Calculated properties

orthorhombic tridymite (SiO₂) (space group C222₁), under 1.5 GPa pressure by r2SCAN => mean atomic volume 14 Å3/atom [observed: SiO2 (C2221) at ambient pressure: volume = 15.08 Å³/atom (diffraction)]
Pt2Si2S5O (space group Cm) by HSE06 (remark: doubtful: it includes the strain energy of another functional's geometry) => ΔH_f -0.8 eV/atom
triclinic SeAt (space group P-1) by HISS+SOC => calculated E_g 1.7 eV
trigonal Ta₃Ti₃CN₂ (space group P3m1) by PBEsol => mean density of states in a window of roughly ±0.2 eV centred on E_F 0.591 states/eV per atom
trigonal Ga₅AlP₃N₃ (space group P3m1) by PBEsol => lowest q = 0 optical phonon frequency ν_opt (minus sign if imaginary) 51.13 cm^-1
TiSn2Se6 (space group C2/m) by r2SCAN+rVV10 (remark: without LO-TO splitting) => highest Γ-point phonon frequency 270 cm^-1
trigonal TiSnPtS₆ (space group P3m1) by optB88-vdW (remark: doubtful: the gap is so narrow that the bands may be inverted) => CBM effective mass 0.90 m0
tetragonal Ta₂Se (space group P4/nmm), under uniaxial strain of -0.8% in the [110] direction by r2SCAN+D3(BJ) => average transverse strain 0.227 %
rhombohedral CsBiTe₂ (space group R-3m) by TASK => CBM effective mass 0.22 m0
rhombohedral CdB₂SiO₆ (space group R-3) by r2SCAN => m_h* (harmonic average over directions) 1.674 m0
trigonal Zr₃S₂Se₄ (space group P-3m1), (0001) in-plane biaxial strain of -1% by HISS => calculated minimum direct energy gap 1.792 eV
rhombohedral Hg₃ZnSTe₃ (space group R3m) by B1WC => calculated E_g 0.0 eV
trigonal TaV₄CN₄ (space group P3m1) by HSE06 => mean density of states in a window of roughly ±0.2 eV centred on E_F 0.254 states/eV per atom
tetragonal ScRhAu₂ (space group P4/mmm), under uniaxial strain of -3% in the [110] direction by MS2 => mean atomic volume 16 Å3/atom
cubic MgZrRhIn (space group F-43m) by r2SCAN => mean density of states in a window of roughly ±0.2 eV centred on E_F 0.504 states/eV per atom, avg. Fermi velocity v_F 3.821 10⁵ m/s, isotropically averaged Drude plasma energy 3.228 eV, bulk resistivity × MFP, directional mean 17.07 10⁻¹⁶ Ω m²
trigonal MgLaNi₂Ge₂ (space group P-3m1) by GAM => ΔH_f -0.4 eV/atom